Simulation summary

SnCd4SiO8 (F-43m, no. 216); HSE06@PBE; calculated band gap: 1.92 eV
half-Heusler AuLiSb, +3% axial strain in the [110] direction; r²SCAN; volume: 21.7 Å³/atom
AgAlTe2 (Pm), +1.5% uniaxial strain along [100]; GGA-PBEsol (remark: doubtful: the average over energy may be far from the value at the Fermi level itself, and can even change the other way); N(E) within ~0.4 eV of E_F: 0.472 states/eV per atom
B2 TiPt (Pm-3m); r²SCAN; N(E) within ~0.2 eV of E_F: 1.327 states/eV per atom; average electron speed at the Fermi level: 4.049 10⁵ m/s
AgCo4Mn3O12 (Im-3, no. 204); r²SCAN; largest local spin magnetic moment μ_spin: 3.750 Bohr magnetons
Al2BiLaO6 (P-3m1, no. 164); vdW-DF2 (remark: doubtful: it includes the strain energy of another functional's geometry); formation enthalpy: -2.84 eV atom⁻¹
barium calcium tungstate (I4/m, no. 87), under biaxial strain of +2.4% in the (110) plane, other dimensions fixed; GGA-PBEsol (remark: without LO-TO splitting); highest phonon wavenumber at q = 0 (without LO–TO splitting): 779 cm⁻¹ [expt.: unstrained Ba2CaWO6 (I4/m): highest zone-centre phonon = 834 cm⁻¹ (powder, Raman)]
trisulfur dichloride (P2_1/c, no. 14); SevenNet-l3i5+D3(BJ) (machine-learned potential) (remark: without LO-TO splitting); highest phonon wavenumber at q = 0 (without LO–TO splitting): 620 cm⁻¹
GaIn3Te2Se2 (P3m1, no. 156), +0.5% biaxial strain parallel to (0001); PET-OMAD-S+D3(BJ) (machine-learned potential); volume: 28.9 Å³/atom
ZrHf3N2 (Cc, no. 9); PET-OMat-S (machine-learned potential); volume: 15.7 Å³/atom
MgSiN2 (P3m1); GGA-PBE; C33: 309.2 GPa; C44: 59.06 GPa; VRH Poisson's ratio: 0.268; longitudinal sound velocity v_l (polycrystalline): 9.248 km/s; transverse acoustic velocity v_T in polycrystalline form: 5.210 km/s; θ_D from elastic constants: 773.8 K [expt.: MgSiN2 (Pna21): Poisson's ratio = 0.246 (powder), longitudinal speed of sound = 10.33 km/s (polycrystal), transverse speed of sound = 5.99 km/s (polycrystal), Debye temperature = 900 K (polycrystal, from elastic constants)]
TiHfGe2Si2 (F222, no. 22); PW91 (remark: doubtful: it includes the strain energy of another functional's geometry); formation enthalpy: -0.42 eV atom⁻¹
orthorhombic barium bromide; HSE06@PBE; calculated band gap: 5.54 eV
ScGaAlN3 (P3m1); MACE-MPA-0 (machine-learned potential); volume: 9.9 Å³/atom
GaAlAsSb (R3m); PBE+D3(BJ); orientationally averaged effective hole mass (harmonic average): 0.111 mₑ; G_Hill: 33.93 GPa; modulus of elasticity (Hill average): 85.57 GPa; C11: 110.3 GPa; C12: 41.10 GPa
CoAs (Pnma); SevenNet-0 (machine-learned potential); volume: 13.5 Å³/atom [expt.: volume = 13.52 Å³/atom (diffraction)]
LaSr (Cmmm, no. 65); r²SCAN; volume: 44.9 Å³/atom
Cr2YLaO6 (P4/mmm, no. 123); GGA-PBE (remark: not the ground state); m_e*: 0.61 mₑ
TiZrHfPb3O9 (P3m1, no. 156); GGA-PBE; orientationally averaged effective hole mass (harmonic average): 0.709 mₑ
SnZrS4 (P-4m2, no. 115), same cell size and shape as ZrSnSe4; AM05 (remark: doubtful); N(E) within ~0.2 eV of E_F: 0.196 states/eV per atom
ThPd4Al8 (I4/mmm); PET-OMat-S (machine-learned potential); C44: 54.83 GPa; VRH Poisson's ratio: 0.274; longitudinal sound velocity v_l (polycrystalline): 5.573 km/s; transverse acoustic velocity v_T in polycrystalline form: 3.109 km/s; θ_D from elastic constants: 403.2 K
Ga2In2SSe3 (P3m1, no. 156), +4.5% biaxial strain parallel to (0001); PET-OMat-S+D3(BJ) (machine-learned potential); strain energy: 28.00 meV atom⁻¹; mean in-plane stress σ_∥ (positive = tensile): 3.550 GPa
Sn2NiCu5 (Pmm2, no. 25); GGA-PBE; longest Sn bond length in the first coordination shell: 2.815 Å
PtSnS2Se2 (P3m1, no. 156), [11-20]–[0001] shear strain: +1.12%; rev-vdW-DF2; strain energy: 0.139 meV atom⁻¹; shearing stress (τ): 0.157 GPa